According to r2SCAN, Ti2V2CN3 (R-3m) has a formation enthalpy of -1.33 eV atom⁻¹. According to r2SCAN, a neutral Ir-on-Hf antisite in ScHfIrRh (F-43m) (32-atom cell, from the pure elements) has a formation energy E_f of 1.89 eV. At the r2SCAN level, a ruthenium atom occupying a silicon lattice site in 1T-silicon ditelluride (1/9 substitution) shows a near-Fermi-level density of states (DOS, window half-width ≈ 0.4 eV) of 0.487 states/eV per atom. At the r2SCAN level, the (10-10) surface of MgIr2 (P63/mmc) (8.9 Å film) shows a near-Fermi-level density of states (DOS, window half-width ≈ 0.2 eV) of 0.688 states/eV per atom. According to HSE06, an arsenic atom occupying a titanium lattice site in Cr3Si-type Ti3Pt (1/24 substitution) has a near-Fermi-level density of states (DOS, window half-width ≈ 0.4 eV) of 0.764 states/eV per atom. At the PBEsol level, a neutral thallium vacancy in LiTl2FeF6 (Fm-3m) (40-atom host supercell) shows a largest local spin magnetic moment μ_spin of 3.807 Bohr magnetons. According to r2SCAN+D3(BJ), Ga9TeSe5S3 (P31m) (middle one of the dopant pairs) (remark: doubtful: the reference from which the result counts may be unsound) has a defect pairing energy (negative when pairing is favourable) of -0.037 eV. According to SOGGA, a neutral zinc vacancy in ScZnRhO4 (Imma) (28-atom host supercell) (remark: doubtful: the moment doesn't fit the electron count, so bands are partly filled on this k-mesh) has a total spin magnetic moment of the cell of 1.5 Bohr magnetons and a largest local spin magnetic moment μ_spin of 0.297 Bohr magnetons. According to PBEsol, Ta4TiTl3 (Cmmm) has a mean separation ⟨d⟩ between tantalum and its 12 closest neighbors of 3.014 Å. At the HSE06 level, HfZrTi2N4 (R-3m) shows a calculated electronic band gap of 0.00 eV. At the vdW-DF2 level, neutral oxygen at an interstitial site in Pb6S2SeTe3 (C2) (36-atom supercell, elemental reference states) (remark: doubtful: it includes the strain energy of another functional's geometry) shows a formation energy E_f of 0.52 eV. As measured, PdSeO3 (P21/m) has an optical gap of 2.71 eV (nanostructure, 2 layers, UV-vis absorption). At the rVV10 level, PdSeO3 (palladium(II) selenite) (C2/m) shows a calculated electronic band gap of 0.78 eV. According to PBEsol, MgGaAlO4 (Imma) has a volume of 10.0 Å³ per atom. At the HSE06 level, the (010) surface of RuCo4Ni (Amm2) (5.0 Å film) (remark: doubtful) shows a workfunction of 4.22 eV. At the HSE06 level, the (11-20) facet of Zr4CN3 (P-3m1) (4.8 Å thin film) shows a near-Fermi-level density of states (DOS, window half-width ≈ 0.2 eV) of 0.508 states/eV per atom. According to r2SCAN, NiPd7B4 (Cm) (remark: doubtful: the cell and its end members may not have kept one structure) has an energy relative to the composition-weighted average of Pd2B and Ni2B in their Pnnm forms of 38.73 meV per atom. According to r2SCAN, a gallium atom occupying a copper lattice site (site 2 of 2) in SrCaCu2F8 (I-4) (1/8 substitution) has a mean dopant–neighbour distance over the 4 closest atoms of 1.795 Å and a relative variation of the volume per atom of -0.933 %. According to GW (G0W0@r2SCAN), a neutral cadmium-on-zinc antisite defect in Zn2CdTe3 (Cmc21) (36-atom host supercell) has a calculated largest spacing between adjacent energy levels near the Fermi level of 2.085 eV and a calculated E_gap (HOMO-LUMO) of 2.085 eV. At the PBEsol level, Co2CuAl3 (P4/mmm) shows a volume of 11.8 Å³ per atom. According to EAM (force field), Fe3CoNi (P4mm) has a stiffness matrix element C44 of 94.38 GPa, a Poisson's ratio ν_H in the Hill approximation of 0.357, an aggregate compressional wave velocity V_P of 4.791 km s⁻¹, a transverse sound velocity v_t of the polycrystalline aggregate of 2.258 km s⁻¹ and a Debye temperature (elastic) of 335.6 K. According to HSEsol, the (11-20) surface of SrGeF6 (R-3m) (7.1 Å film) has a calculated electronic band gap of 8.39 eV. According to PBEsol, the (10-10) facet of InBiO2 (P63/mmc) (14.5 Å thin film) (remark: doubtful) has a workfunction of 4.20 eV. According to evGW0@r2SCAN, a neutral fluorine vacancy in CsClF2 (Pnnm) (32-atom host supercell) (remark: doubtful) has a calculated largest spacing between adjacent energy levels near the Fermi level of 6.413 eV. According to r2SCAN, NpB12 (Fm-3m) has a magnetic moment of 0.29 Bohr magnetons per atom.